With r2SCAN meta-GGA, we obtain for RhZrSi (#62) a mass density of 7.69 g/cm³, an energy relative to competing phases of -81 meV per atom, an atomisation energy per atom of 6.41 eV per atom and a total density of states (TDOS) at EF of 0.61 per eV per atom. With r2SCAN+rVV10, we obtain for InSiTe3 (#148) (temperature: 300) a phonon thermal conductivity κph in the direction where it is highest, from the Boltzmann equation with r2SCAN at 300 K of 2.37 W m⁻¹ K⁻¹, an isotopically pure average lattice thermal conductivity at 300 K (r2SCAN, BTE) of 1.87 W m⁻¹ K⁻¹, a relative weight of four-phonon processes in the scattering of heat-conducting phonons at 300 K (r2SCAN Boltzmann transport) of 6.2 %, a phonon MFP at 50% of cumulative κL at 300 K from the Boltzmann transport equation with r2SCAN of 39.3 nm, a κ_lat along the a axis at 300 K from the phonon Boltzmann equation in r2SCAN of 2.37 W m⁻¹ K⁻¹ and a lattice thermal conductivity along the b axis at 300 K (BTE, r2SCAN) of 2.37 W m⁻¹ K⁻¹. Experiment gives InSiTe3 (P-3) a thermal conductivity of 0.75 W/(m K) (polycrystal, 95% dense, 295 K, laser flash).